Calculated properties

With DFT-r2SCAN, we obtain for the (10-11) facet of MgNbN2 (P6_3/mmc) a work function of 3.2 eV.

Calculations on the (101) surface of Ti2V2C3 (C2/m) with DFT-PBEsol yield a work function of 4.1 eV.

Calculations on the (21-1) facet of Ti3VMo (P2_1/m) with DFT-r2SCAN yield a work function of 4.4 eV.

Calculations on the (103) facet of ThRh2Si2 (I4/mmm) with DFT-r2SCAN yield a work function of 3.9 eV.

With DFT-r2SCAN, we obtain for the (110) facet of CsCl-type MnNi a work function of 4.6 eV.

With DFT-r2SCAN, we obtain for the (001) facet of Ba2Ti2O5 (P4/mmm) a work function of 2.0 eV.

With DFT-r2SCAN, we obtain for the (001) facet of Tb2NiRh2 (Cmce) (spin polarisation off) a work function of 3.1 eV.

With DFT-r2SCAN, we obtain for the (10-1) surface of Pt3Ge (C2/m) a work function of 5.1 eV.

With DFT-r2SCAN, we obtain for the (10-12) facet of Re2B3 (P6_3/mmc) a work function of 4.8 eV.

With DFT-r2SCAN, we obtain for the (100) facet of antiperovskite Ca3PbO (Pm-3m) a work function of 1.9 eV. In experiments on Ca3PbO (Pm-3m), the work function is 3.5 eV (single crystal, (001) face, UPS).

With DFT-r2SCAN, we obtain for the (10-11) facet of MoGe2 (P6_222) a work function of 4.7 eV.

Calculations on the (10-10) surface of UReB3 (P63/mmc) with DFT-r2SCAN yield a work function of 3.9 eV.

With DFT-r2SCAN, we obtain for the (110) facet of half-Heusler MgCuBi (F-43m) a work function of 4.0 eV.

With r2SCAN+rVV10, we obtain for the (100) facet of cubic perovskite SrNbO3 a work function of 2.6 eV.

With DFT-r2SCAN, we obtain for the (012) facet of NiPd3Si4 (P2_1/m) (spin polarisation off) a work function of 4.8 eV.

With DFT-r2SCAN, we obtain for the (321) facet of Ta5GaSn2 (I4/mcm) a work function of 4.5 eV.

With DFT-r2SCAN, we obtain for the (111) facet of ordered Nb3In0.5Al0.5 (Pm-3) a work function of 3.9 eV.

Calculations on the (0001) facet of Li2Si (R-3m) with r2SCAN+rVV10 yield a work function of 2.2 eV.

Calculations on the (110) surface of HfCu2Zn (Fm-3m) with DFT-r2SCAN yield a work function of 4.3 eV.

Calculations on the (113) surface of TbNi2Sb2 (P4/nmm) (no spin) with DFT-r2SCAN yield a work function of 4.2 eV.

Calculations on the (102) facet of Ag2CuSbTe4 (I-42m) with r2SCAN+rVV10 yield a work function of 5.3 eV.

With DFT-r2SCAN, we obtain for the (11-21) facet of Cu2HfSn (P6_3/mmc) a work function of 4.3 eV.

Calculations on the (10-14) surface of L11 NiCu (R-3m) with DFT-r2SCAN yield a work function of 4.7 eV.

Calculations on the (12-32) facet of MoCr7 (R-3m) (spin polarisation off) with DFT-r2SCAN yield a work function of 4.2 eV.